DFT results

compound	symmetry	system	theory	remark	result	observed
Al₃O₆Sc	R3, rhombohedral	-	GGA-PBEsol	-	static dielectric constant 12.9	-
C₂N₂S₂Sr	C2/c, monoclinic	uniaxial strain ∥ [010]: -0.8%	HSEsol	-	calculated band gap 4.84 eV	-
Hg2O	Pn-3m	-	r²SCAN	-	V/N 23.3 A^3/atom	-
indium(III) phosphide (InP)	-	+2.4% strain along [001], no Poisson relaxation	GW (G0W0 from PBE)	-	calculated direct gap E_g,dir 0.968 eV	unstrained InP (sphalerite, F-43m): band gap 1.35 eV (at Γ)
CN₃RuTaV₂	P3m1, trigonal	-	PET-OMAD-S (machine-learned potential)	-	shear modulus (VRH average) 181.9 GPa; E_Hill 456.1 GPa; stiffness matrix element C11 496.1 GPa; stiffness matrix element C12 176.8 GPa; stiffness matrix element C13 187.5 GPa; stiffness matrix element C33 720.3 GPa	-
MgO	Fm-3m	at 6 GPa	GW (G0W0 from PBE)	-	calculated band gap 7.76 eV	MgO (rock-salt, Fm-3m) at ambient pressure: band gap 7.8 eV (approximate)
CrO₈RbTe₂	P321, trigonal	-	PBE+U	-	formation energy -1.59 eV atom⁻¹	-
AlSc4N5	R-3m	-	PET-OMAD-S (machine-learned potential)	-	stiffness matrix element C44 144.8 GPa; ν_VRH 0.203; longitudinal wave speed c_L in a polycrystal 9.757 km s⁻¹; polycrystalline transverse sound velocity 5.957 km s⁻¹; elastic Debye temperature θ_D 892.7 K	-
As₃CoNi₄Sr	Cmcm, orthorhombic	-	GGA-PBE	-	formation energy -0.49 eV atom⁻¹	-
HfTa3Si4	Pmmm	-	PET-OMAD-S (machine-learned potential)	-	V/N 15.8 A^3/atom	-
antifluorite dimagnesium silicide	-	-	LDA	doubtful: the gap is so narrow that the bands may be crossed or inverted	calculated band gap 0.12 eV	band gap 0.77 eV (antifluorite, 0 K)
BGaP₂	P3m1, trigonal	under biaxial strain of +1.6% in the (0001) plane	GW (G0W0 from LDA)	-	calculated band gap 1.26 eV	-
Zn2Sn3O8	C2/m	at 4.5 GPa	PBE+D3(BJ)	-	calculated band gap 1.31 eV	-
Zn4S3Te	Cm	at 2 GPa	PBE+D3(BJ)	-	calculated direct gap E_g,dir 0.878 eV	-
sperrylite (platinum diarsenide)	-	-	WC	-	lowest optical phonon frequency at Γ (imaginary shown as negative) 101.7 cm^-1	-
HgY	Pm3̄m, cubic	-	GGA-PBEsol	-	avg. Fermi velocity v_F 3.300 10⁵ m/s	-
L12 NiAu3	Pm-3m	-	WC	-	formation energy 0.15 eV atom⁻¹	-
BiCl₆K₂Tl	Fm3̄m, cubic	-	GGA-PBEsol	-	formation energy -1.35 eV atom⁻¹	-
MoWO6	P4mm	+1.5% uniaxial strain along [100]	GGA-PBEsol	doubtful	shortest O–neighbor distance in the first coordination shell 1.702 Å	-
zinc-blende cadmium(II) selenide	F4̄3m, cubic	uniaxial strain ∥ [110]: -0.5%	bond-order (force field)	-	V/N 27.6 A^3/atom	unstrained CdSe (P63mc): volume 28.05 Å³/atom (diffraction)
γ-zirconium monohydride	P4₂/mmc, tetragonal	at a pressure of 12 GPa	LDA	-	V/N 11.4 A^3/atom	ZrH (P42/mmc) at ambient pressure: volume 13.01 Å³/atom (diffraction)
MoO₆Re	Imma, orthorhombic	at a pressure of 4.5 GPa	rev-vdW-DF2	-	calculated band gap 0.00 eV	-
LaMn₂O₄	C2/c, monoclinic	-	r²SCAN	-	maximum local spin moment 4.410 μB	-
In₄SSeTe₂	P3m1, trigonal	under biaxial strain of -0.5% in the (0001) plane	PBE+D3(BJ)	-	energy relative to the unstrained structure 0.436 meV atom⁻¹; mean biaxial stress (tension positive) -0.318 GPa	-
C₄Ge₃Si₇	Cm, monoclinic	uniaxial strain ∥ [001]: +3%	vdW-DF-cx	-	density of states within about 0.4 eV of the Fermi energy 0.141 states/eV per atom	-
CoGeNiSi	P2₁, monoclinic	-	LDA	-	D(E_F) 0.449 states/eV per atom	-
AgBa₂Sb	Fm3̄m, cubic	under biaxial strain of +3% in the (001) plane	GGA-PBEsol	without LO-TO splitting	highest-frequency Γ mode without LO–TO splitting 87 cm^-1	-
NaCl-type molybdenum mononitride	-	-	GGA-PBEsol	-	density of states within about 0.2 eV of the Fermi energy 0.808 states/eV per atom	-
Co₆TaTi	P4/mmm, tetragonal	-	GGA-PBEsol	-	V/N 11.3 A^3/atom	-
Ni₃PdPt₂Si₂	Pm, monoclinic	using the PdNi₃Ge₂Si₂ cell parameters	GGA-PBE	doubtful	density of states within about 0.2 eV of the Fermi energy 0.392 states/eV per atom	-
TaTe₄W	-	2D form	GGA-PBE	-	work function 4.89 eV	-
GeSnTe₂	R3̄m, rhombohedral	ε_biax = +2% in the (112̄0) plane, all other strains zero	GGA-PBEsol	-	energy relative to the unstrained structure 8.530 meV atom⁻¹; mean biaxial stress (tension positive) 2.299 GPa	-